ordered HgSe₀.₅Te₀.₅ [P3m1], (112̄0) facet, slab thickness = 9.1 Å
functional: DFT (PBE)
calculated Eg (direct): 0.731 eV

ordered In₀.₅Ga₀.₅N, thin film exposing the (010) face, thickness ≈ 12 Å, indices referred to the ordered cell, Y substituted for the outermost In
functional: DFT-LDA
calculated Eg (direct): 0.705 eV

CuPt-ordered InAs₀.₅Sb₀.₅, (112̄0) facet, slab thickness = 6.7 Å
functional: PBEsol+D3
calculated Eg (direct): 0.562 eV
lab value: InAs0.5Sb0.5 (alloy, zinc blende, F-43m): band gap = 0.11 eV (film, 5 K, magneto-infrared transmission)

CdCl₂ (cadmium(II) chloride) [R3̄m], freestanding sheet, 4L
functional: PBE+D3(BJ)
calculated Eg (direct): 3.600 eV
lab value: bulk CdCl2 (R-3m): band gap = 6.4 eV (single crystal, near-normal-incidence reflectance)

Al₂BN₃ [Cmc2₁], (100) facet, slab thickness = 4.5 Å
functional: PBE0@PBE
calculated Eg (direct): 3.603 eV

low quartz (silicon dioxide), (0001) facet, slab thickness = 7.4 Å
functional: HSE06@PBE
calculated Eg (direct): 5.436 eV
lab value: bulk SiO2 (P42/mnm): optical gap = 8.75 eV (single crystal, 290 K, optical absorption threshold)

ordered Ga₀.₇₅Al₀.₂₅P₀.₅As₀.₅ [Cm]
functional: MS2
calculated Eg (direct): 1.523 eV

ThCl₄ (thorium(IV) chloride) [I4₁/amd], (110) facet, slab thickness = 17.9 Å
functional: HSEsol
calculated Eg (direct): 5.242 eV

ordered Sc₀.₅Al₀.₅N [P4/mmm], (110) facet, slab thickness = 10.7 Å
functional: HSEsol
calculated Eg (direct): 2.434 eV

GeHfO₄ [P6₃mc]
functional: r2SCAN meta-GGA
calculated Eg (direct): 5.191 eV

ordered CdS₀.₅Se₀.₅ [P3m1], (112̄0) facet, slab thickness = 4.3 Å
functional: GLLB-SC
calculated Eg (direct): 3.981 eV

Mg₂SiSe₆S [R3], freestanding sheet, 2L
functional: HSE06 hybrid DFT
remark: doubtful: the step to a band edge, which was taken from another method's bands, may not hold here
calculated Eg (direct): 0.923 eV

beta-gallium(II) sulfide, freestanding sheet, 4L
functional: HSE06@PBE
calculated Eg (direct): 2.871 eV
lab value: bulk GaS (P63/mmc): smallest direct gap = 3.05 eV

AlTaO₄ (aluminium tantalate) [C2/m], (100) facet, slab thickness = 17.4 Å
functional: DFT-LDA
calculated Eg (direct): 3.753 eV

CsLuS2 [R-3m], (11-20) surface, 4.0 Å film
functional: r2SCAN meta-GGA
calculated Eg (direct): 3.381 eV

TiO2(B) [C2/m], (110) surface, 10.7 Å film
functional: HSEsol
calculated Eg (direct): 4.315 eV
lab value: bulk TiO2 (anatase, I41/amd): smallest direct gap = 3.5 eV

Janus SnSSe [P3m1], freestanding sheet, 3L
functional: DFT-LDA
calculated Eg (direct): 0.870 eV

Sn₃Se₂S₄ [P1̄]
functional: DFT-LDA
calculated Eg (direct): 1.012 eV

Ga₃P₂As [Imm2], (100) facet, slab thickness = 7.8 Å
functional: HSE06@PBE
calculated Eg (direct): 2.025 eV

LiAlF₄ (lithium tetrafluoroaluminate) [P4̄3m]
functional: HSE06@PBE
calculated Eg (direct): 9.634 eV

ordered Sn₀.₂₅Si₀.₇₅ [Fmm2], (010) facet, hydrogen-terminated film, 9.6 Å thick
functional: HSE06@PBE
calculated Eg (direct): 1.514 eV

coloradoite (mercuric telluride), (110) facet, slab thickness = 13.8 Å
functional: r2SCAN meta-GGA
calculated Eg (direct): 0.588 eV
lab value: bulk HgTe (zincblende, F-43m): band gap = 0.0 eV (298 K, zero-gap, direct)

HfPtS₂Se₂ [Imm2]
functional: HSE06+D3(BJ)-ATM
calculated Eg (direct): 1.328 eV

wurtzite InP [P63mc]
functional: DFT (PBE)
calculated Eg (direct): 0.427 eV
lab value: InP (P63mc): band gap = 1.42 eV (nanostructure, 300 K, photoluminescence)

ordered InTe₀.₂₅Se₀.₂₅S₀.₅ [Pm]
functional: HSE06@PBE
calculated Eg (direct): 1.225 eV

ordered InSe₀.₅S₀.₅ [R3m]
functional: DFT-LDA
calculated Eg (direct): 0.232 eV

Li2HCl [R-3m], (10-10) surface, 3.8 Å film
functional: r2SCAN meta-GGA
calculated Eg (direct): 4.038 eV

PbFCl-type yttrium oxychloride
functional: PBE0@PBE
calculated Eg (direct): 7.459 eV

PbGeAs₂ [Cm], freestanding sheet, 2L
functional: DFT-LDA
calculated Eg (direct): 0.384 eV

sphalerite zinc(II) selenide, (110) facet, slab thickness = 12.0 Å
functional: DFT-LDA
calculated Eg (direct): 1.588 eV
lab value: bulk ZnSe (F-43m): band gap = 2.58 eV (298 K, direct)

γ-GaSe [R3m], sheet, 1 layer
functional: HSE06+D4
calculated Eg (direct): 3.045 eV
lab value: GaSe (R3m): band gap = 3.5 eV (film, doped, 1 layer, 77 K, Scanning tunnelling spectroscopy)

ordered Sn₀.₅Si₀.₅O₂ [P2₁2₁2], (010) facet, slab thickness = 7.4 Å
functional: r2SCAN+rVV10
calculated Eg (direct): 2.303 eV